Task: estimate the r²SCAN result for PbSSeSn (space group P2/m, no. 10).
Answer: unit cell dimension a 7.349 Å, length of lattice vector b 4.242 Å, cell length c 7.351 Å, density 6.718 g/cc, mean nearest-neighbour distance 2.983 Å and lattice angle β of the conventional cell 109.5 deg

Task: estimate the r²SCAN result for Ti2V (space group Cmcm).
Answer: unit cell dimension a 8.144 Å, length of lattice vector b 5.162 Å, cell length c 4.520 Å, density 5.127 g/cc and mean nearest-neighbour distance 2.635 Å

As measured, unstrained AgGaO2 (3-layer polytype, R-3m) has a = 2.991, c = 18.555 Å (powder XRD).
Q: What does HSE06 give for delafossite silver gallium oxide (space group R-3m, no. 166) (ε_[11-20] = -1%, uniaxial)?
A: The unit cell dimension a is 2.997 Å, the cell length c is 18.58 Å, the density is 7.271 g/cc, the mean nearest-neighbour distance is 2.016 Å, the shortest Ag nearest-neighbour distance is 2.096 Å and the longest Ag bond length in the first coordination shell is 2.096 Å.

Task: estimate the r²SCAN+rVV10 result for SbScSnTe$_4$ (space group R3m, no. 160).
Answer: unit cell dimension a 4.270 Å, cell length c 41.66 Å, density 6.026 g/cc and mean nearest-neighbour distance 2.979 Å

Q: What does r²SCAN give for the Fe-Al compound Fe$_7$Al$_2$ (space group P-3m1, no. 164) (at 3 gigapascals)?
A: The unit cell dimension a is 4.070 Å, the cell length c is 7.412 Å, the density is 6.947 g/cc, the mean nearest-neighbour distance is 2.429 Å, the shortest Fe nearest-neighbour distance is 2.378 Å and the longest Fe bond length in the first coordination shell is 2.898 Å.

In experiments on Cu3As (hexagonal), the density is 7.85 g/cm³.
Task: estimate the HSE06 result for Cu$_3$As (tricopper arsenide) (space group Pm-3m, no. 221).
Answer: unit cell dimension a 4.593 Å, density 4.550 g/cc and mean nearest-neighbour distance 2.297 Å

Task: estimate the PBEsol result for the thallium lead iodide Tl$_2$PbI$_4$ (space group C2/m, no. 12).
Answer: unit cell dimension a 15.55 Å, length of lattice vector b 4.644 Å, cell length c 9.319 Å, density 6.259 g/cc, mean nearest-neighbour distance 3.241 Å and lattice angle β of the conventional cell 117.7 deg

Q: What does r²SCAN give for the La-Co-Ga compound LaCo$_2$Ga$_5$ (space group Immm, no. 71)?
A: The unit cell dimension a is 4.010 Å, the length of lattice vector b is 6.830 Å, the cell length c is 9.818 Å, the density is 7.476 g/cc, the mean nearest-neighbour distance is 2.436 Å and the average distance from Co to its 7 nearest neighbors is 2.417 Å.

In experiments on unstrained La3CuSnSe7 (hexagonal, P63), a = 10.721, c = 6.277 Å and the density is 6.1208 g/cm³ (calculated from X-ray cell).
Q: What does r²SCAN give for La3CuSnSe7 (space group P63) (-2.4% biaxial strain in the (0001) plane)?
A: The unit cell dimension a is 10.51 Å, the cell length c is 6.668 Å, the density is 5.994 g/cc, the mean nearest-neighbour distance is 2.574 Å, the shortest Sn nearest-neighbour distance is 2.521 Å and the longest Sn bond length in the first coordination shell is 2.537 Å.

In the lab, SiC (α (mainly 6H), P63mc) at ambient pressure shows a density of 3216 kg/m³, or 3.216 g/cm³ (ceramic, hot-pressed, Al-based sintering aid).
Task: estimate the r²SCAN+D3(BJ) result for SiC (silicon carbide) (space group Cmmm, no. 65) (at 6 gigapascals).
Answer: unit cell dimension a 3.658 Å, length of lattice vector b 9.575 Å, cell length c 3.109 Å, density 2.446 g/cc, mean nearest-neighbour distance 1.607 Å and shortest C nearest-neighbour distance 1.365 Å

Task: estimate the r²SCAN result for Cd3HgS2Se2 (space group R3m).
Answer: unit cell dimension a 4.256 Å, cell length c 41.68 Å, density 5.790 g/cc, mean nearest-neighbour distance 2.588 Å, shortest Cd nearest-neighbour distance 2.543 Å and longest Cd bond length in the first coordination shell 2.660 Å

In the lab, BaSi2 (P-3m1) shows a = 4.047, c = 5.33 Å (high-pressure form, EuGe2 type, X-ray diffraction) and a density of 4.26 g/cm³ (high-pressure form, EuGe2 type).
Q: What does r²SCAN give for trigonal barium disilicide?
A: The unit cell dimension a is 4.057 Å, the cell length c is 5.376 Å, the density is 4.193 g/cc, the mean nearest-neighbour distance is 2.732 Å, the shortest Ba nearest-neighbour distance is 3.314 Å and the longest Ba bond length in the first coordination shell is 3.314 Å.